Simulation summary

compound	space group	case	method	remark	result	observed
MgSrBa2O	P4/mmm	-	vdW-DF	-	average volume per atom 34.2 Å³/atom	-
ZnBe3Se4	P-43m	-	r2SCAN	without LO-TO splitting	top zone-centre optical mode 552 1/cm	-
GaYMgGe2	P3m1	-	WC	-	density of states within about 0.2 eV of the Fermi energy 0.172 states/eV per atom	-
Ag4Pt2InAl	P-6m2	-	HSE06	-	ΔEf -0.26 eV per atom	-
Al4Ga3InP8	R3m	-	PET-OMat-S (machine-learned potential)	-	Voigt–Reuss–Hill shear modulus 45.07 GPa; Young's modulus (Voigt–Reuss–Hill average) 112.9 GPa; C11 143.1 GPa; C12 46.26 GPa; C13 37.57 GPa; C33 156.8 GPa	-
NiScAs	F-43m	(001) biaxial strain, ε = -1%	r2SCAN	-	calculated band gap 0.52 eV	-
Sn5SiP6	Cm	-	PBEsol	doubtful: it includes the strain energy of another functional's geometry	alloy formation enthalpy from the R3m parent compounds SnP and SiP 17.70 meV/atom	-
FeBaO3	Pm-3m	(001) biaxial strain, ε = -0.75%	PET-OMat-S (machine-learned potential)	-	softest optical mode frequency at q = 0 (negative if unstable) 167.6 1/cm	-
cubic CaF2	-	initially fluorite-type	r2SCAN	-	calculated minimum direct energy gap 8.240 eV	smallest direct gap 12.1 eV (far-UV reflectance)
GaIn3As4	P2/m	at 6 GPa	r2SCAN	-	softest optical mode frequency at q = 0 (negative if unstable) 34.40 1/cm	-
InAlCdGeSbAs3	P1	-	PBEsol	-	Voigt–Reuss–Hill shear modulus 28.02 GPa; Young's modulus (Voigt–Reuss–Hill average) 72.27 GPa; Γ-point frequency of the computational cell's topmost phonon branch 337.1 1/cm; alloy formation enthalpy from the Cm parent compounds CdIn2GeSbAs3 and CdAl2GeSbAs3 -1.021 meV/atom; νH 0.290; longitudinal wave velocity of the polycrystalline aggregate 4.240 km s⁻¹	-
Na2MoO2Se2	C2/c	-	r2SCAN	-	elastic-constant Debye temperature TD 170.0 K	-
AlZn3Rh4	I4/mmm	-	optPBE-vdW	without LO-TO splitting	top zone-centre optical mode 291 1/cm	-
ReZrSe3Te	P3m1	at a pressure of 4 GPa	LDA	-	density of states within about 0.2 eV of the Fermi energy 0.712 states/eV per atom	-
Cr2SnGe3	Amm2	-	PET-OMat-S (machine-learned potential)	-	average volume per atom 15.3 Å³/atom	-
AlZn2Y3Mg3	P-62m	-	HSE06	-	K0 56 GPa	-
La3YLu2Sb3Bi3	Cm	-	optB88-vdW	doubtful: it includes the strain energy of another functional's geometry	ΔEf -1.07 eV per atom	-
HfAg5	P4/mmm	-	MACE-MPA-0 (machine-learned potential)	-	average volume per atom 18.7 Å³/atom	-
Ir3Cr	Pm-3m	(110) biaxial strain, ε = -1.5%	PET-OMat-S (machine-learned potential)	-	energy relative to the unstrained structure 13.93 meV/atom; mean biaxial stress (tension positive) -10.96 GPa	-
GaTlSSe	R3m	-	r2SCAN+D4	-	hole effective mass mh* harmonically averaged over directions 0.276 m_0	-
Zn2MgSSe2	I-4m2	-	BEEF-vdW	-	average volume per atom 23.8 Å³/atom	-
Al2CuAgS4	I-42m	-	LDA	-	C13 77.85 GPa; C33 113.4 GPa; C44 37.28 GPa; νH 0.358; longitudinal wave velocity of the polycrystalline aggregate 5.758 km s⁻¹; polycrystalline shear wave velocity 2.705 km s⁻¹	-
AuKSe2	P4/mbm	(100) biaxial strain, ε = -1%	PET-MAD-S 1.6 (machine-learned potential)	-	average volume per atom 27.6 Å³/atom	unstrained AuKSe2 (P4/mbm): volume 27.16 Å³/atom (diffraction)
Ba2MgIn3	Cm	at 1 GPa	HSE12s+SOC	-	calculated band gap 0.00 eV	-